First-principles data

SrBaSb4O12 in P2/m, +1.5% axial strain in the [100] direction / HSE06@PBE / calculated min. direct gap: 4.610 eV
InB2N3 in Fmm2 / HSEsol / calculated min. direct gap: 4.149 eV
PbSnO2, sheet, +0.8% biaxial strain in its plane / WC / calculated min. direct gap: 2.661 eV
Pb2SeTe in Pmc21, +1.5% biaxial strain in the (100) plane / DFT (PBEsol) / calculated min. direct gap: 0.527 eV; vs experimental value: unstrained PbSe0.5Te0.5 (alloy, Fm-3m): band gap = 0.3 eV (300 K, optical gap)
ordered Hf0.5Zr0.5O2 in P-4m2, +1.6% axial strain in the [110] direction / GW (G0W0@PBE) / calculated min. direct gap: 5.808 eV
GaInAl2N4 in P2/m / DFT (PBE) / calculated min. direct gap: 1.626 eV
AlB2P2Sb in P3m1, at a pressure of 2.5 GPa / DFT (PBEsol) / calculated min. direct gap: 0.548 eV
PbSi2C3 in P63mc / HSE06@PBE / calculated min. direct gap: 1.998 eV
SnSi2O6 in C222, +2.4% [010] uniaxial strain, lateral dimensions fixed / DFT (PBE) / calculated min. direct gap: 3.375 eV
KSbO3 in R-3 / PBE+D3 / calculated min. direct gap: 3.126 eV
RuNiCl6, sheet, +1% biaxial strain in its plane / RPBE / calculated min. direct gap: 0.438 eV
AlNaTe2 in I4/mcm, +3% axial strain in the [100] direction / GW (G0W0@PBEsol) / calculated min. direct gap: 2.187 eV
15R-SiC, +0.5% axial strain in the [0001] direction / WC / calculated min. direct gap: 3.179 eV; vs experimental value: unstrained SiC (cubic, F-43m): smallest direct gap = 6.0 eV (300 K)
Ba2OBr2 in Ibam / PBE0@PBE / calculated min. direct gap: 5.319 eV
PtCs2Cl6 in Fm-3m, +1.5% axial strain in the [001] direction / AM05 / calculated min. direct gap: 1.951 eV; vs experimental value: unstrained PtCs2Cl6 (Fm-3m): optical gap = 2.16 eV (powder)
Ga6AsSb5 in Cm / PBE+D3 (remark: doubtful: the gap is so narrow that the bands may be crossed or inverted) / calculated min. direct gap: 0.045 eV
ordered GeS0.25Se0.75 in Pm, -0.5% axial strain in the [001] direction / HSE06@PBE / calculated min. direct gap: 1.458 eV
InSbTe3, isolated sheet, +0.75% in-plane biaxial strain / DFT (PBEsol) / calculated min. direct gap: 1.008 eV
AlB3N4 in P-6m2, at a pressure of 4 GPa / rVV10 / calculated min. direct gap: 3.560 eV
Pb5STe4 in I4/mmm / DFT (PBE) / calculated min. direct gap: 0.475 eV
ZrNCl in R-3m, -4.5% biaxial strain in the (0001) plane / rev-vdW-DF2 / calculated min. direct gap: 2.605 eV; vs experimental value: unstrained ZrNCl (R-3m): smallest direct gap = 3.4 eV (at an unstated temperature, by optical absorption)
PtS2, sheet, +1% biaxial strain in its plane / PBE+SOC / calculated min. direct gap: 1.825 eV
HgCl2, isolated sheet / DFT (PBE) / calculated min. direct gap: 2.452 eV
hexagonal delafossite CuScO2, at a pressure of 3 GPa / HSE06 hybrid DFT / calculated min. direct gap: 3.881 eV; vs experimental value: CuScO2 (3-layer polytype, R-3m) at ambient pressure: optical gap = 3.88 eV (powder, UV-vis absorption spectra)